- TaPt₃ (Pm-3m, no. 221), -2% (110) biaxial strain: SevenNet-0 (machine-learned potential) volume 15.8 Å³ per atom [experimental value: unstrained TaPt3 (Pmmn): volume = 15.39 Å³/atom (diffraction)]
- C₆H₇BrO₃ (P1, no. 1): r2SCAN+D3(BJ) volume 9.8 Å³ per atom
- Xe (Fm-3m, no. 225): r2SCAN+D3(BJ) volume 61.2 Å³ per atom
- Ga₇AlTe₃Se₅ (P3m1, no. 156): rev-vdW-DF2 volume 27.1 Å³ per atom
- TiS (P6₃/mmc, no. 194): LAK volume 15.3 Å³ per atom [experimental value: volume = 15.18 Å³/atom (diffraction)]
- hexagonal ZnIn₂S₄ (P-3m1, no. 164): HSE06+D3 volume 23.5 Å³ per atom [experimental value: volume = 22.63 Å³/atom (diffraction)]
- SnSbAs₂ (R3m, no. 160): DFT (LDA) volume 24.0 Å³ per atom
- 3R-Nb₂CS₂: r2SCAN+D3(BJ) volume 15.8 Å³ per atom [experimental value: volume = 15.76 Å³/atom (diffraction)]
- tetragonal YNbO₄, at 8 GPa: DFT-r2SCAN volume 11.7 Å³ per atom [experimental value: YNbO4 (C2/c) at ambient pressure: volume = 12.36 Å³/atom (diffraction)]
- ludlockite PbFe₄As₁₀O₂₂: r2SCAN+rVV10 (remark: not the ground state) volume 14.7 Å³ per atom [experimental value: volume = 15.02 Å³/atom (diffraction)]
- NbTiW₄CN₅ (Pm, no. 6): DFT-r2SCAN volume 10.2 Å³ per atom
- Ti₄CrMoCo₂ (P4/mmm, no. 123): DFT-r2SCAN volume 14.3 Å³ per atom